Simulation summary

Within DFT-PBEsol, ZrHf$_{3}$C$_{4}$ (Cmmm, no. 65) (uniaxial [100] strain of +1.5%) is found to have a length of lattice vector a of 6.635 Å, a b of 9.220 Å, a unit-cell edge length c of 3.256 Å, a mass per unit volume of 11.25 g/cc, a mean distance to the closest neighbouring atom of 2.302 Å and a min. Hf–1NN distance of 2.294 Å.
A freestanding sheet of CuCl was studied in DFT-PBEsol, where its ionization energy equals 5.7 eV.
Within DFT-PBE, a freestanding sheet of TiZrS$_{2}$Se$_{2}$ (uniaxial ε = +2% along the shortest lattice translation) (remark: doubtful: the gap is so narrow that the bands may be crossed or inverted) is found to have a theoretical band gap of 0.1 eV.
GeSi$_{6}$C$_{7}$ (R3m, no. 160) was studied in DFT-PBE, where its length of lattice vector a equals 3.118 Å, its unit-cell edge length c equals 53.56 Å, its mass per unit volume equals 3.592 g/cc and its mean distance to the closest neighbouring atom equals 1.901 Å.
Within SevenNet-0 (machine-learned potential), Zr$_{7}$P$_{4}$O$_{8}$ (P-1, no. 2) (uniaxial [010] strain of +1%) is found to have a volume per atom of 17 Å3/atom.
Mo$_{2}$W$_{2}$S$_{7}$Se (Pm, no. 6) was studied in rev-vdW-DF2, where its directionally averaged hole effective mass (harmonic mean) equals 0.718 mₑ.
Within DFT-PBE, CaCd2ZnO4 (P1) is found to have a mass per unit volume of 5.125 g/cc, a mean distance to the closest neighbouring atom of 2.110 Å, a length of lattice vector a of 6.720 Å, a b of 6.742 Å and a unit-cell edge length c of 7.182 Å.
Within rev-vdW-DF2, AlB2Sb3 (Fmm2) (remark: doubtful) is found to have a b of 7.441 Å.
Al$_{2}$Ga$_{2}$InAs$_{5}$ (I-4m2, no. 119) was studied in r²SCAN+D3(BJ), where its directionally averaged hole effective mass (harmonic mean) equals 0.176 mₑ.
Within DFT (LDA), Ba2OCl2 (Ibam) is found to have a formation energy from the elements of -2.9 eV atom⁻¹.
ZrHfCN (P2/m, no. 10) ([001] axis strained by -1.5%, remaining dimensions unchanged) was studied in rev-vdW-DF2, where its electronic DOS in a window of about ±0.2 eV centered on the Fermi energy equals 0.248 states/eV per atom, its strain energy equals 4.460 meV/atom and its stress along the uniaxial loading direction (positive for tension) equals -7.688 GPa.
Ti$_{3}$ZrO$_{8}$ (C222, no. 21) (-2.4% isotropic strain within the (100) plane) was studied in DFT-PBEsol (remark: doubtful), where its directionally averaged hole effective mass (harmonic mean) equals 2.000 mₑ.
BeGeS$_{3}$ (R3m, no. 160) (ε$_{biax}$ = -2.4% in the (0001) plane, all other strains zero) was studied in DFT (LDA), where its theoretical lowest direct band-gap energy E$_{dir}$ equals 0.864 eV.
Al$_{8}$MnLa$_{2}$ (P4/mmm, no. 123) was studied in r²SCAN+rVV10, where its electronic DOS in a window of about ±0.4 eV centered on the Fermi energy equals 0.455 states/eV per atom, its near-E$_{F}$ spin polarization equals -26.61 % and its largest atomic spin magnetic moment equals 2.858 μB.
Within PET-OMat-S (machine-learned potential), NiAs-type MoN (P63/mmc) is found to have a bulk modulus of 324 GPa. As measured, MoN (P63mc) has a bulk modulus of 360 GPa (polycrystal, ultrasonic velocities).
Hf$_{2}$CGe (Imm2, no. 44) (lattice parameters set to Hf$_{2}$CSi values) was studied in WC, where its electronic DOS in a window of about ±0.2 eV centered on the Fermi energy equals 0.656 states/eV per atom and its mean Fermi speed equals 3.547 10⁵ m/s.
LaYSiGeO$_{7}$ (P1, no. 1) (+2.4% isotropic strain within the (010) plane) was studied in DFT-PBEsol, where its distance from La to its farthest first-shell neighbor equals 2.557 Å and its perpendicular strain ε$_{⊥}$ along the (010) normal equals -2.312 %.
Sn$_{2}$AuCo (P-3m1, no. 164) was studied in DFT-PBE, where its second-order elastic constant C$_{13}$ equals 66.51 GPa, its second-order elastic constant C$_{33}$ equals 187.9 GPa, its second-order elastic constant C$_{44}$ equals 51.47 GPa, its ν$_{H}$ equals 0.317, its polycrystalline longitudinal sound velocity equals 3.898 km s⁻¹ and its speed of sound (shear waves, polycrystal) equals 2.018 km s⁻¹.
Within DFT-PBE, MnCoFe$_{2}$ (R-3m, no. 166) (remark: doubtful) is found to have a net magnetic moment μ of 0.8 Bohr magnetons per atom.
Within PBE+D3(BJ), Re$_{2}$ZrO$_{8}$ (P-3m1, no. 164) is found to have a volume per atom of 17 Å3/atom.
PtIrW$_{2}$ (Pmm2, no. 25) was studied in DFT-r2SCAN, where its electronic DOS in a window of about ±0.2 eV centered on the Fermi energy equals 0.482 states/eV per atom and its mean Fermi speed equals 5.522 10⁵ m/s.
Within DFT-PBE, NbTaC$_{2}$ (R-3m, no. 166) is found to have a lowest optical phonon frequency at Γ (imaginary shown as negative) of 94.34 1/cm.
Within DFT (LDA), GeC (P3m1) is found to have a directionally averaged hole effective mass (harmonic mean) of 0.490 mₑ.
Within DFT-r2SCAN, AgCu2Ge (Pm) (-3% uniaxial strain along [010]) is found to have an electronic DOS in a window of about ±0.2 eV centered on the Fermi energy of 0.256 states/eV per atom and a stress along the uniaxial loading direction (positive for tension) of -2.155 GPa.
Sn$_{2}$InAu$_{2}$Pd$_{3}$ (Pmm2, no. 25) was studied in SevenNet-0 (machine-learned potential), where its formation energy from the elements equals -0.3 eV atom⁻¹.
tetragonal TiPbO$_{3}$ ([110] axis strained by +1.6%, remaining dimensions unchanged) was studied in DFT-PBE (remark: doubtful), where its average electron effective mass equals 0.85 mₑ.
Within PBE+U, Tl2CoGaF7 (Imma) is found to have a largest atomic spin magnetic moment of 2.810 μB.
antifluorite K$_{2}$Te was studied in vdW-DF-cx, where its volume per atom equals 45 Å3/atom. Experiment gives it a volume of 45.15 Å³/atom (diffraction).
KCrS2 (R-3m) was studied in AM05, where its net magnetic moment μ equals 0.8 Bohr magnetons per atom.
Within GFN1-xTB (tight binding), SnSi4Ge5 (I-4m2) (+0.5% uniaxial strain along [110]) is found to have a volume per atom of 24 Å3/atom.
IrTiO$_{4}$ (P2$_{1}$/c, no. 14) (uniaxial [001] strain of -1.5%) was studied in PBEsol+U, where its volume per atom equals 11 Å3/atom.
RbLaS₂ (R3̄m, No. 166) (ε_biax = +2% in the (0001) plane) was studied in WC, where its strain energy equals 5.684 meV/atom and its ⟨σ$_{∥}$⟩ (tension positive) equals 1.650 GPa.